DFT results

| compound | space group | case | functional | remark | result | expt. |
|---|---|---|---|---|---|---|
| Au$_{2}$Bi$_{2}$YEuCeCaO$_{12}$ | No. 1 | - | r2SCAN | the magnetic order is undecided | maximum atomic magnetic moment μ$_{max}$ 5.99 Bohr magnetons; magnetic polarization J 0.24 T; E(lowest non-FM order) − E(FM) 0.0 meV per magnetic atom | - |
| CmFe$_{3}$Si$_{2}$ | No. 191 | - | r2SCAN | - | mass per unit volume 8.92 g cm⁻³; decomposition energy (negative if stable) 79 meV/atom; crystal binding energy relative to isolated atoms 4.88 eV atom⁻¹; DOS at E$_{F}$ 0.28 per eV per atom | - |
| Fe$_{4}$Nb$_{2}$Hf$_{2}$Ge$_{3}$Si$_{4}$ | No. 35 | (0 0 1) face | r2SCAN | - | surface energy γ 0.95 J/m² | - |
| Tc3MnC | Pm-3m | - | r2SCAN | - | maximum atomic magnetic moment μ$_{max}$ 3.80 Bohr magnetons; magnetic polarization J 0.21 T; absolute spin polarisation at the Fermi level 40 %; E(lowest non-FM order) − E(FM) 260.7 meV per magnetic atom | - |
| Fe$_{8}$Ge$_{2}$Si$_{9}$ | No. 65 | - | r2SCAN | - | net magnetization 0.00 μB per atom | - |
| Cu2CrVO4 | P2/m | - | r2SCAN | - | mean discharge potential against lithium with a lower cut-off of 0.05 V 0.99 V; Li storage capacity down to 0.05 V 820 mAh/g; volume change on Li uptake down to 0.05 V 84 % | - |
| Mo2N | Fd-3m | (111) surface | r2SCAN | - | surface energy γ 2.31 J/m² | - |
| potassium barium gallium germanide (K$_{2}$Ba$_{2}$GaGe$_{2}$) | No. 6 | - | r2SCAN | - | net magnetization 0.00 μB per atom | - |
| Ca2GeSiO6 | P21/c | - | HSE06 | - | calculated band gap 4.71 eV | - |
| barium magnesium oxide (Ba$_{2}$Mg$_{3}$O$_{5}$) | No. 59 | - | r2SCAN | - | mass per unit volume 5.08 g cm⁻³; decomposition energy (negative if stable) 42 meV/atom; crystal binding energy relative to isolated atoms 5.19 eV atom⁻¹ | - |
| Ti3VN4 | Pm-3m | double counting: fixed, bands: r2scan, kelvin: 600 | r2SCAN+DMFT at 600 K with a fixed double counting, paramagnetic | - | calculated paramagnetic-phase band gap from dynamical mean-field theory 0.0 eV; largest long-lived local moment along one axis in paramagnetic DMFT 1.10 Bohr magnetons; largest DMFT instantaneous local moment m$_{inst}$ along the spin quantisation axis 2.01 Bohr magnetons | - |
| NbSc$_{3}$C$_{2}$O$_{2}$ | No. 123 | - | r2SCAN | - | mass per unit volume 5.15 g cm⁻³; decomposition energy (negative if stable) 109 meV/atom; crystal binding energy relative to isolated atoms 6.92 eV atom⁻¹; DOS at E$_{F}$ 0.33 per eV per atom | - |
| palladium gallium sulfide (PdGa$_{2}$S$_{4}$) | No. 65 | spin polarisation off | r2SCAN+rVV10 | - | E$_{form}$ -0.55 eV atom⁻¹ | - |
| GeRuO$_{4}$ | No. 14 | - | r2SCAN | - | E$_{form}$ -1.50 eV atom⁻¹ | - |
| calcium nickel gold arsenide (CaNiAu$_{5}$As$_{3}$) | No. 29 | - | r2SCAN | - | E$_{form}$ -0.19 eV atom⁻¹ | - |
| thorium protactinium gold arsenide (Th$_{2}$PaAuAs$_{2}$) | No. 164 | - | r2SCAN+rVV10 | - | mass per unit volume 10.93 g cm⁻³; decomposition energy (negative if stable) 151 meV/atom; crystal binding energy relative to isolated atoms 5.98 eV atom⁻¹; DOS at E$_{F}$ 0.90 per eV per atom | - |
| TaPtTe3 | R-3m | - | r2SCAN+rVV10 | - | E$_{form}$ -0.35 eV atom⁻¹ | - |
| intermetallic SrGaSn$_{5}$ | No. 8 | - | r2SCAN | - | net magnetization 0.00 μB per atom | - |
| intermetallic Ca$_{3}$Sc | No. 57 | - | r2SCAN | - | mass per unit volume 1.78 g cm⁻³; decomposition energy (negative if stable) 21 meV/atom; crystal binding energy relative to isolated atoms 2.55 eV atom⁻¹; DOS at E$_{F}$ 1.08 per eV per atom | - |
| cobalt boride (Co$_{2}$B) | No. 63 | - | r2SCAN | the magnetic order is undecided | maximum atomic magnetic moment μ$_{max}$ 1.85 Bohr magnetons; magnetic polarization J 1.17 T; absolute spin polarisation at the Fermi level 47 %; E(lowest non-FM order) − E(FM) 3 meV per magnetic atom | Co2B (I4/mcm): saturation moment per atom = 0.507 μB (printed per 3d atom); Co2B (tetragonal CuAl2-type, I4/mcm): ordered moment = 0.8 μB (for Co) |
| FeMn$_{4}$SiB$_{2}$ | No. 140 | double counting: fixed, kelvin: 600 | r2SCAN+DMFT at 600 K with a fixed double counting, paramagnetic | - | calculated paramagnetic-phase band gap from dynamical mean-field theory 0.0 eV; largest DMFT instantaneous local moment m$_{inst}$ along the spin quantisation axis 2.14 Bohr magnetons | - |
| WP$_{2}$Se$_{7}$ | No. 1 | - | r2SCAN+rVV10 | - | calculated band gap 1.20 eV | - |
| barium chromium ruthenium oxide (BaCr$_{2}$RuO$_{6}$) | No. 12 | - | r2SCAN+U | - | E$_{form}$ -2.21 eV atom⁻¹ | - |
| barium manganese aluminum nitride (Ba$_{2}$MnAlN$_{3}$) | No. 15 | - | r2SCAN | - | volume per atom 18.6 Å^3/atom | - |